Simulation summary

intermetallic Ag2Cu, (0001)-cut slab, about 13 Å thick ({111} on the underlying cubic axes), with Au for the outermost Ag; DFT-PBEsol; density of states within about 0.2 eV of the Fermi level: 0.289 states/eV per atom
hafnium titanium vanadium oxide (HfTi2VO8) (P-1); HSE06+D3(BJ)-ATM; largest spin moment on one atom: 0.810 μB
inverse spinel Mg2TiO4 (Imma), neutral magnesium-on-titanium antisite (Mg_Ti), 28-atom cell; DFT-PBEsol; net spin moment of the cell: 1.992 μB; largest spin moment on one atom: 0.195 μB
MoSe2, V substituting for Mo in a sheet, 25% V; PBEsol+U; ionization energy: 5.4 eV
intermetallic TiPd2Zn(110) (P4/mmm), 4.6 Å film; DFT-PBE (remark: doubtful: it includes the strain energy of another functional's geometry); surface energy: 1.3 J/m2
ordered Ge0.25Si0.75 (P3m1), phosphorus on the germanium site (P_Ge) (site 3 of 3), 1 in 9; DFT-PBEsol (remark: doubtful); net spin moment of the cell: 0.421 μB; largest spin moment on one atom: 0.020 μB
B1 PbSe, neutral selenium vacancy defect (Vac_Se), 32-atom cell; DFT-PBEsol (remark: doubtful: the moment doesn't fit the electron count, so bands are partly filled on this k-mesh); net spin moment of the cell: 0.750 μB; largest spin moment on one atom: 0.025 μB
intermetallic CoAg (R-3m); WC; net magnetic moment: 0.9 μB/atom
ordered Mg0.5Zn0.5GeO3 (R3), antimony on the germanium site (Sb_Ge) (site 2 of 2), 1 in 8; DFT-PBEsol; calculated widest gap near the Fermi level: 2.425 eV; calculated gap between filled and empty levels: 0.000 eV
marcasite-type RuP2 (Pnnm); DFT-PBEsol; volume: 14 Å³/atom; vs expt.: volume 14.42 Å³/atom (diffraction)
BaSrZnTeO6 (F-43m); DFT-PBE; bulk modulus: 112 GPa
WSnTe3Se (C2/m); DFT-r2SCAN (remark: doubtful: the cell and its end members may not have kept one structure); energy of mixing from WSnTe4 and WSnSe4 in the Imma structure: 5.346 meV/atom